Calculated properties

PBEsol run on IrSbP (P21/c), (001) surface, 11.5 Å film finished: specific surface energy = 1.4 J m⁻²
LDA run on ScAlGe(001) slab (I4/mmm, no. 139), 13.7 Å thick film (remark: doubtful: it includes the strain energy of another functional's geometry) finished: specific surface energy = 1.1 J m⁻²
HSE06+D3(BJ) run on tetradymite-type Bi₂Se₂Te, point defect S(Se), sublattice concentration 1/14 finished: substitutional energy = 0.0 eV
vdW-DF-C09 run on Ga₄NP₃ (R3m, no. 160) finished: calculated ε(lowest unoccupied) − ε(highest occupied) = 0.000 eV
WC run on CsAsH₂ (Cm, no. 8) (remark: doubtful: it includes the strain energy of another functional's geometry) finished: ΔHf = -0.3 eV per atom
HSE06 run on InAl₄PSb₄(100) slab (I4̄, no. 82), 9.6 Å thick film finished: valence band maximum below the vacuum level = 5.3 eV
mTASK run on wolframite-type MgWO₄ finished: calculated widest gap in the density of states around EF = 4.529 eV, calculated ε(lowest unoccupied) − ε(highest occupied) = 4.529 eV; vs expt.: band gap = 4.06 eV (wolframite, direct, optical absorption)
r2SCAN run on Ba₂Ir₃O₈ (C2/m, no. 12) finished: cell length a = 11.93 angstrom, b lattice parameter = 6.448 angstrom, length of lattice vector c = 5.445 angstrom, density = 8.286 g cm⁻³, mean nearest-neighbour (NN) spacing = 2.087 angstrom, β (conventional cell) = 110.4 deg
optPBE-vdW run on Sc₂VAlO₆ (R3, no. 146) finished: maximum atom-resolved spin moment = 1.743 Bohr magnetons
AM05 run on SrCaCuGe2Si (Fmmm) finished: DOS near EF (about ±0.4 eV) = 0.258 states/eV per atom
r2SCAN run on NbCo₅ (F4̄3m, no. 216), point defect Bᵢ⁰, periodic cell with 24 atoms finished: DOS near EF (about ±0.4 eV) = 0.967 states/eV per atom, spin polarization around the Fermi energy = -51.44 %, total spin moment ms of the cell = 26.59 Bohr magnetons, maximum atom-resolved spin moment = 1.787 Bohr magnetons
HSE06 run on TiNbGa6 (P4/mmm), Si substituting for Ga (next to 8 Ga and 4 Nb), 1 in 24 finished: DOS near EF (about ±0.4 eV) = 0.186 states/eV per atom
HSE06 run on Nb3Sb2Te5 (I-43m), Ta substituting for Nb, 1 in 12 finished: calculated widest gap in the density of states around EF = 1.243 eV, calculated ε(lowest unoccupied) − ε(highest occupied) = 1.243 eV
PBEsol+D3(BJ) run on MgZn₂S₂Te(100) slab (Imm2, no. 44), 10.0 Å thick film (remark: doubtful: it includes the strain energy of another functional's geometry) finished: specific surface energy = 0.6 J m⁻²
BLYP run on Mg4Sc5Au (P4/mmm), neutral Mg vacancy (8-fold site), 40-atom cell finished: DOS near EF (about ±0.4 eV) = 1.157 states/eV per atom
r2SCAN run on MgCoGe (P4/nmm, no. 129) finished: cell length a = 3.855 angstrom, length of lattice vector c = 6.119 angstrom; vs expt.: a = 3.896, c = 6.193 Å (X-ray diffraction)
PET-OMat-S (machine-learned potential) run on Sn₂Si₅C (Pm, no. 6) finished: compression modulus = 78 GPa
LDA run on Sn₄SSe₇ (Cm, no. 8) (remark: doubtful) finished: electron band mass = 0.32 m₀
TASK run on SrPbZn₂O₂S₂ (P3m1, no. 156), isolated sheet, 1 monolayer (remark: doubtful) finished: valence band maximum below the vacuum level = 7.3 eV
PBEsol run on YSc2Hf3Ir6 (Immm) finished: calculated VBM–CBM gap = 0.0 eV
optB86b-vdW run on RuCoNi2 (R-3m), (11-20) surface, 7.6 Å film finished: DOS near EF (about ±0.2 eV) = 1.582 states/eV per atom, spin polarization around the Fermi energy = -37.23 %, maximum atom-resolved spin moment = 1.861 Bohr magnetons
PBEsol run on La₂CuCoGe₄ (Pm, no. 6) finished: cell length a = 4.286 angstrom, b lattice parameter = 4.230 angstrom, length of lattice vector c = 8.676 angstrom, density = 7.526 g cm⁻³, mean nearest-neighbour (NN) spacing = 2.551 angstrom, average distance from Cu to its 5 nearest neighbors = 2.457 angstrom
r2SCAN run on Fe₂Pd₈Al (C2/m, no. 12) finished: volume per atom = 14 Å³ per atom
r2SCAN run on Na₂MgIrO₄ (P2/m, no. 10) finished: ΔHf = -1.8 eV per atom